DFT results

Calculations on the (01-11) surface of Ni2Ga3 [P-3m1] (no spin) with DFT (r2SCAN) yield a surface energy of 1.37 J/m².
Calculations on bcc elemental tantalum (compare: structure) with DFT (LDA) yield a volume in LDA of 17.23 Å³ per atom and a formation energy in LDA of 0.000 eV per atom. In experiments on Ta (Im-3m), the volume is 18.01 Å³/atom (diffraction).
With r2SCAN+D4, we obtain for AlGePo [#166] a shear modulus of 18 GPa and a Young's modulus of 45 GPa.
With r2SCAN+rVV10, we obtain for a (013) slab of CsGaP [#71] a surface energy of 0.38 J/m².